DFT results

We ran WC on neutral lithium on the magnesium site in Nowotny–Juza LiMgAs (vs. pure elements, 48 atoms/cell) (remark: doubtful: it includes the strain energy of another functional's geometry) and found that its E_f is 0.8 eV.
We ran DFT (PBEsol) on Cu substituting for Li in LiHg3 (P63/mmc) (under +1.2% of biaxial strain in the (0001) plane, 1 in 6) and found that its substitutional energy is 1.7 eV.
When bulk CdCl2 (R-3m) is measured, the band gap is 6.4 eV (single crystal, near-normal-incidence reflectance). We ran DFT (r2SCAN) on a freestanding sheet of CdCl₂ (R3̄m) (3L) and found that its theoretical band gap is 4.3 eV.
When the (10-10) surface of WP (P63mc) (5.2 Å film) is calculated with WC, the work function Φ is 4.9 eV.